PBEsol run on AgAlSSe in Cc, no. 9 finished: energy of formation = -0.66 eV per atom
PBE run on CSi5 in C2/m, no. 12, As at the C position, 1 in 6 finished: density of states within about 0.4 eV of the Fermi level = 0.101 states/eV per atom
PBEsol run on tausonite (strontium titanium trioxide), Ni at the Ti position, 1 in 8 finished: lattice constant a = 3.876 Å, mean distance from the doped site to its 6 nearest neighbours = 1.896 Å, change in volume per atom = -1.535 %
PBEsol run on ThCu2Si2 in I4/mmm, no. 139 finished: density of states within about 0.4 eV of the Fermi level = 0.309 states/eV per atom
r2SCAN run on ZrAsPS6 in Pm finished: volume = 26.2 Å³ per atom
LDA run on Sb4SeS5 in P1, neutral Se-on-Sb antisite (site 2 of 4), 30-atom cell (remark: doubtful: the moment doesn't fit the electron count, so bands are partly filled on this k-mesh) finished: net spin moment of the cell = 0.755 μB, largest spin moment on one atom = 0.210 μB
r2SCAN+rVV10 run on Zr2TiN3 in I4/mmm, (001) surface, 20.3 Å film finished: computed band gap = 0.00 eV
LDA run on Ge3Si3N8 in P-6, neutral N vacancy (next to 1 Ge and 2 Si), 28-atom cell finished: computed widest gap near the Fermi level = 0.727 eV, computed gap between filled and empty levels = 0.000 eV
r2SCAN run on alpha-elemental tin (110) surface, 11.8 Å film, hydrogen-capped finished: ionization potential = 4.60 eV
PBEsol run on TiVRuC in P-3m1, no. 164, Ir at the Ru position, 25% Ir finished: lattice constant a = 2.884 Å, lattice constant c = 13.01 Å, mean distance from the doped site to its 12 nearest neighbours = 2.790 Å, change in volume per atom = 0.247 %
HSE06 run on Cd3S2Se in I-4m2, no. 119 finished: computed band gap = 1.78 eV
EAM (force field) run on Fe2Co3Al in P4/mmm, no. 123 finished: lowest optical phonon at the zone centre (negative if imaginary) = 126.0 cm⁻¹
PBEsol run on W2Mo5, (0001)-oriented slab, about 13 Å thick ({111} on the underlying cubic axes), with Re for the outermost Mo finished: density of states within about 0.2 eV of the Fermi level = 0.641 states/eV per atom
PET-MAD-S 1.6 (machine-learned potential) run on Cs2PdPt2S4 in C2/m, no. 12 finished: energy of formation = -0.93 eV per atom
LDA run on NbMoS4 in P-6m2, neutral S-on-Nb antisite, under +3% of biaxial strain in the (0001) plane, 24-atom cell finished: density of states within about 0.4 eV of the Fermi level = 0.227 states/eV per atom
PBE+D3(BJ) run on 6R-TaS2 in R3m finished: volume = 18.4 Å³ per atom [experimental value: TaS2 (Fmm2): volume = 35.06 Å³/atom (diffraction)]
PET-OMat-S (machine-learned potential) run on ZrTiN in Pmn21, no. 31 finished: volume = 14.3 Å³ per atom
LDA run on PbSnSeTe in R3m, Bi substituting for Te, 1 in 7 finished: computed gap between filled and empty levels = 0.000 eV
PBE+D3(BJ) run on 2H-gallium(III) antimonide (10-10) surface, 11.2 Å film (remark: doubtful: it includes the strain energy of another functional's geometry) finished: surface energy = 0.61 J/m²
PBE run on tetragonal perovskite barium metatitanate finished: computed widest gap near the Fermi level = 1.813 eV, computed gap between filled and empty levels = 1.813 eV [experimental value: band gap = 3.2 eV]
HSE06 run on MgZnSe2, (11-20)-oriented slab, about 8 Å thick ({110} on the underlying cubic axes), with Te for the outermost Se finished: computed smallest direct gap = 3.179 eV
PBEsol run on cubic stannous telluride (001) surface, 6.3 Å film finished: surface energy = 0.19 J/m²
r2SCAN run on WMo2Si6 (001) surface in C222, no. 21, 6.6 Å film finished: work function = 4.21 eV
PET-OMat-S+D3(BJ) (machine-learned potential) run on CeRhAs (010) surface in Pnma, no. 62, 6.5 Å film finished: surface energy = 1.61 J/m²
PBE+D3(BJ) run on NbMoWS6 in P1, no. 1 finished: volume = 17.4 Å³ per atom
HSE06@PBE run on rhombohedral GeSe in R3m finished: computed band gap = 0.58 eV [experimental value: GeSe (Pnma): band gap = 1.2 eV (optical)]
MACE-MPA-0 (machine-learned potential) run on CaMnSi in P4/nmm, (100) surface, 7.9 Å film finished: surface energy = 1.06 J/m²
r2SCAN run on Cr, (111) film, about 11 Å thick, with Fe for the outermost Cr (remark: doubtful) finished: net moment = 0.40 μB per atom
PBE run on In5GaTe4Se2, free-standing 2D crystal finished: ionization potential = 5.48 eV
PBE run on double perovskite strontium nickel molybdate (100) surface in I4/m, no. 87, 5.6 Å film (remark: not the ground state) finished: ionization potential = 4.21 eV
PBE run on AgNiAl in I4mm, (110) surface, 8.5 Å film finished: surface energy = 1.19 J/m²
MACE-MPA-0 (machine-learned potential) run on β-carborundum, neutral Si vacancy, 54-atom cell, C-rich finished: defect formation energy = 5.56 eV